Simulation summary

* indium monochloride (InCl) (space group P63/mmc): WC cell volume per atom 37.6 Å3/atom [expt.: InCl (P213): volume = 29.56 Å³/atom (diffraction)]
* In4AsBi3 (space group Pmm2): SevenNet-l3i5 (machine-learned potential) cell volume per atom 37.4 Å3/atom
* Sr2PbSnO6 (space group P21/c): MACE-MPA-0 (machine-learned potential) cell volume per atom 14.5 Å3/atom
* Ca2AsPS6 (space group R3): MACE-MPA-0+D3(BJ) (machine-learned potential) cell volume per atom 23.0 Å3/atom
* CuNiMg (space group Imma): DFT (r2SCAN) cell volume per atom 13.4 Å3/atom
* NiTa (space group P4/nmm): mBEEF cell volume per atom 13.9 Å3/atom
* CaSbNO2 (space group Ima2): DFT (r2SCAN) cell volume per atom 12.4 Å3/atom
* MnCoS2 (space group P-4m2): r²SCAN+rVV10 cell volume per atom 16.0 Å3/atom
* AlCu2Ta (space group Fm-3m): PET-OMat-S (machine-learned potential) cell volume per atom 14.2 Å3/atom
* ordered Ge0.1Si0.9 (space group R3m): DFT (r2SCAN) cell volume per atom 20.4 Å3/atom
* TlNaS2 (space group R3m): DFT (r2SCAN) cell volume per atom 22.6 Å3/atom
* Al4Zn3Ca (space group P4/mmm): DFT (r2SCAN) cell volume per atom 18.4 Å3/atom
* ScK2H5 (space group P4/mmm): SevenNet-0 (machine-learned potential) cell volume per atom 19.1 Å3/atom
* TaNb2Mo3 (space group Cmmm): MACE-MPA-0 (machine-learned potential) cell volume per atom 16.9 Å3/atom
* rock-salt zirconium(IV) carbide (space group Fm-3m): hybrid DFT (HSE06) cell volume per atom 12.9 Å3/atom [expt.: volume = 12.98 Å³/atom (298 K, diffraction)]
* In2CrN3 (space group C2/m): PET-OMat-S (machine-learned potential) cell volume per atom 11.9 Å3/atom
* MgHg2Be2ZnS6 (space group Cm): DFT (PBEsol) cell volume per atom 19.6 Å3/atom
* cinnabar (HgS) (space group P3221): PBEsol+D3 cell volume per atom 20.2 Å3/atom [expt.: volume = 23.55 Å³/atom (diffraction)]
* VCu3S3Se (space group R3m), -0.75% uniaxial strain along [11-20]: DFT (r2SCAN) cell volume per atom 19.9 Å3/atom
* ordered YTe0.5Se1.5 (space group P-4m2): DFT (PBEsol) cell volume per atom 23.6 Å3/atom
* PbHf3Ba4O12 (space group P4/mmm): AM05 cell volume per atom 14.6 Å3/atom
* CuScOTe (space group P4/nmm): DFT (r2SCAN) cell volume per atom 16.9 Å3/atom
* iridarsenite (IrAs2) (space group P21/c): DFT (LDA) cell volume per atom 17.1 Å3/atom [expt.: volume = 17.34 Å³/atom (diffraction)]
* AlSeH (space group P1): HSE06+D3(BJ) cell volume per atom 20.5 Å3/atom
* barium metaantimonate (BaSb2O6) (space group P4/mmm), -1% biaxial strain in the (001) plane: MS1 cell volume per atom 14.1 Å3/atom [expt.: unstrained BaSb2O6 (P-31m): volume = 15.59 Å³/atom (294 K, diffraction)]
* aluminium arsenide (AlAs) (space group P42/mnm): PET-MAD-S 1.6 (machine-learned potential) cell volume per atom 24.0 Å3/atom [expt.: AlAs (F-43m): volume = 22.67 Å³/atom (diffraction)]
* Rh2RuLaB (space group P4/mmm): MACE-MPA-0 (machine-learned potential) cell volume per atom 15.6 Å3/atom
* AuNi2MgN (space group P4/mmm): MACE-MPA-0 (machine-learned potential) cell volume per atom 12.3 Å3/atom
* Bi2Te5 (space group C2/m): rev-vdW-DF2 cell volume per atom 36.2 Å3/atom
* ZnMg6O7 (space group I4/mmm): rigid-ion Morse (force field) cell volume per atom 9.5 Å3/atom
* VTi3C2Ge2 (space group P3m1): DFT (PBEsol) cell volume per atom 12.6 Å3/atom
* manganese monotelluride (MnTe) (space group F-43m): MS-PBEl cell volume per atom 32.9 Å3/atom [expt.: MnTe (P63/mmc): volume = 25.25 Å³/atom (diffraction)]